BiMnVO5 (P-1) by r2SCAN+U -> volume 14.1 Å^3/atom
Ba11(CN2)2N6 (P42nm) by PBEsol -> volume 22.8 Å^3/atom
Sr6CaSn(BO3)6 (R-3) by HSE06 -> volume 12.7 Å^3/atom
HgSnS3 (P21/m) by r2SCAN+rVV10 -> volume 23.6 Å^3/atom
BaBiZnF₇ (P2₁/c, No. 14) by r2SCAN+rVV10 -> volume 14.3 Å^3/atom
NbSn (P6₃/mmc, No. 194) by r²SCAN -> volume 23.1 Å^3/atom
Li₂VF₄ (Imma, No. 74) by r2SCAN+U -> volume 10.6 Å^3/atom
Cd₄BeS₅ (I4̄, No. 82) by r2SCAN+rVV10 -> volume 22.4 Å^3/atom
Hg2CdTeSe2 (Cmc21) by r2SCAN+rVV10 -> volume 30.7 Å^3/atom
stannite Ag₂ZnGeS₄ by r2SCAN+rVV10 -> volume 21.1 Å^3/atom
Rh₃ZnB (Pm3̄m, No. 221) by r²SCAN -> volume 13.1 Å^3/atom
BaCu (P63/mmc) by rev-vdW-DF2 -> volume 34.5 Å^3/atom
Ho4Ir7Ge6 (Im-3m) by r²SCAN -> volume 17.0 Å^3/atom
Al₄TiO₈ (C2/m, No. 12) by r2SCAN+rVV10 -> volume 10.1 Å^3/atom
Th₃N₄ (R3̄m, No. 166) by HSE06+D3 -> volume 16.3 Å^3/atom [experiment: volume 16.96 Å³/atom (diffraction)]
Tl2HgSnSe4 (I-42m) by r2SCAN+rVV10 -> volume 27.9 Å^3/atom
CaGa₁₀O₁₆ (R3m, No. 160) by r²SCAN -> volume 10.8 Å^3/atom
ScSbO₄ (Cmmm, No. 65) by r2SCAN+rVV10 -> volume 11.8 Å^3/atom
CaLu2Co9 (R-3m) by r²SCAN -> volume 14.3 Å^3/atom
AgGa₂AsSe₂ (I4̄m2, No. 119) by r²SCAN -> volume 24.2 Å^3/atom
BaAu₃Ga₄ (P4/mmm, No. 123) by r²SCAN -> volume 21.5 Å^3/atom
CaZnTeS (R3m, No. 160) by r²SCAN -> volume 30.2 Å^3/atom
Mn2Ga3 (P4/m) by r²SCAN -> volume 14.5 Å^3/atom
GaAl₃As₄ (P4̄3m, No. 215) by r2SCAN+rVV10 -> volume 22.6 Å^3/atom